Computed values

compound  space group  case  functional  V/N [Å3/atom]  measured
Li3AlH6 (lithium hexahydroaluminate)  R-3  +1% uniaxial strain along [0001]  PBE+D3(BJ)  8.3  unstrained Li3AlH6 (R-3): volume 8.94 Å³/atom (diffraction)
NaLaSn2O6  I-42m  -  PBE  13.3  -